Calculated properties

Crystal, Space group, System, Theory, Remark, Result, measured
strontium bismuth niobium oxide, Cmc2₁, -, r2SCAN meta-GGA, -, density 7.13 g/cm³; energy above competing phases -18 meV/atom; cohesive energy 5.67 eV/atom, density 7.275 g/cm³ (from XRD lattice parameters)
Cr₄GeS₈, F-43m, -, HSE06 hybrid DFT, -, calculated least direct gap 0.86 eV, -
cesium silver zirconium telluride Cs₂Ag₂ZrTe₄, C222, -, DD-r2SCANH with spin-orbit coupling, -, excess of the least direct gap over the band gap by DD-r2SCANH 0.35 eV, -
elemental gallium(111) surface, Fm-3m, -, r2SCAN meta-GGA, -, surface energy 0.4 J/m², Ga (Cmce): mean surface energy 0.77 J/m² (293 K)
Mg₆GeO₈(100) surface, Fm-3m, -, r2SCAN meta-GGA, "on (100), with the saddle 1.44 eV below the gas", barrier to splitting gaseous NH3 in the try's functional 0.00 eV, -
samarium palladium thallium antimonide Sm₈Pd₇TlSb₁₆, I-4m2, -, r2SCAN meta-GGA, 4f moments left out, net magnetic moment 0.0 μB per atom, -
barium chloride phosphate, P6₃/m, -, HSE06 hybrid DFT, -, formation energy -3.0 eV per atom, -
strontium copper oxide SrCu₇O₁₂, Im-3, (110) slab, r2SCAN meta-GGA, -, adsorption energy of H2O by r2SCAN -0.97 eV; adsorption energy of NH3 by r2SCAN -1.13 eV; adsorption energy of H2O less that of NH3 by r2SCAN 0.166 eV, -
manganese cobalt silicide Mn₃CoSi₄, R3, -, r2SCAN meta-GGA, 55% if the elements aren't told apart, share of the equilibrium shape on its main form of face 27 %, -
Ca₂GaGeN, P2₁/m, -, r2SCAN meta-GGA, -, bulk modulus 40 GPa, -
TaN, Fm-3m, no spin, r2SCAN meta-GGA, -, volume 11 Å³ per atom, TaN (P6/mmm): volume 11.28 Å³/atom (diffraction)
BaS3, P-421m, -, "an optimally tuned hybrid (PBE-based, with a spin-orbit correction)", -, "calculated excess of the least direct gap over the band gap, by the optimally tuned hybrid 0.00 eV", -
yavapaiite-type BaGe(PO₄)₂, -, -, r2SCAN+rVV10, -, volume 13 Å³ per atom, "volume 12.95 Å³/atom (293 K, diffraction)"
Sc6As5Se, C2/m, -, r2SCAN meta-GGA, 100% if the elements aren't told apart, share of the equilibrium shape on its main form of face 67 %, -
calcite (calcium carbonate), -, (10-14) slab, r2SCAN+rVV10, -, ionization potential 6.0 eV, -
SrMg₁₁Pd intermetallic, C2/m, -, r2SCAN meta-GGA, -, density 2.52 g/cm³; energy above competing phases 25 meV/atom; cohesive energy 2.05 eV/atom; states at Fermi level 0.54 per eV per atom, -
hafnium rhenium oxide Hf₁₅ReO₃₂, P1, -, r2SCAN meta-GGA, the magnetic order is undecided, largest atomic moment 1.44 μB; magnetisation 0.07 T; lead of parallel spins over the best other order 0.0 meV per magnetic atom, -
silver magnesium aluminum selenide AgMg₂AlSe₄, Pmn2₁, -, HSE06 hybrid DFT, -, volume 26 Å³ per atom, -
InP3O9, Cc, -, HSE06 hybrid DFT, -, calculated least direct gap 6.67 eV, -
potassium orthotungstate, I4/mmm, -, HSE06 hybrid DFT, -, calculated least direct gap 2.10 eV, -
zirconium aluminum nitride Zr₆AlN, R-3, (0001) slab, r2SCAN meta-GGA, -, surface energy 1.7 J/m², -
vanadium(IV) oxide(B), -, (100) slab, r2SCAN+U+rVV10, -, surface energy 0.9 J/m², -
strontium cyanate, R3c, -, HSE06 hybrid DFT, -, calculated least direct gap 5.40 eV, -
Ca₂Ga₂GeO₇, P-42₁m, -, "r2SCAN+U, scaled to measurement", -, energy of Mn²⁺'s emission from r2SCAN+U 1.93 eV, -
Zr₁₆Ge₁₆H, Pmm2, NSP calculation, r2SCAN meta-GGA, -, formation energy -0.8 eV per atom, -
thorium iridium silicide ThIr₃Si₂, P6/mmm, (11-21) slab, r2SCAN+rVV10, -, work function 4.4 eV, -
ScRh₂Sn₂ intermetallic, Pmmn, -, r2SCAN meta-GGA, -, bulk modulus 131 GPa, -
hafnium titanate, Cmmm, -, HSE06 hybrid DFT, -, calculated band gap 3.7 eV, "HfTiO4 (orthorhombic, Pbcn): optical gap 3.42 eV (film, as deposited, indirect allowed transition, XPS Hf:Ti 0.48:0.52, optical absorption)"
zinc palladium scandium oxide Zn₈PdSc₁₅O₃₂, C2/m, -, r2SCAN meta-GGA, -, shear modulus 76 GPa; Young's modulus 197 GPa, -
Ca₃Te₂Se, P-3m1, -, r2SCAN+rVV10, -, density 4.22 g/cm³; energy above competing phases 18 meV/atom; cohesive energy 4.44 eV/atom, -
titanium tantalum carbide TiTaC₂, R-3m, -, r2SCAN+rVV10, -, density 9.91 g/cm³; energy above competing phases 9 meV/atom; cohesive energy 8.10 eV/atom; states at Fermi level 0.28 per eV per atom, -
CsSb₂F₇, C2/c, -, r2SCAN meta-GGA, -, net magnetic moment 0.0 μB per atom, -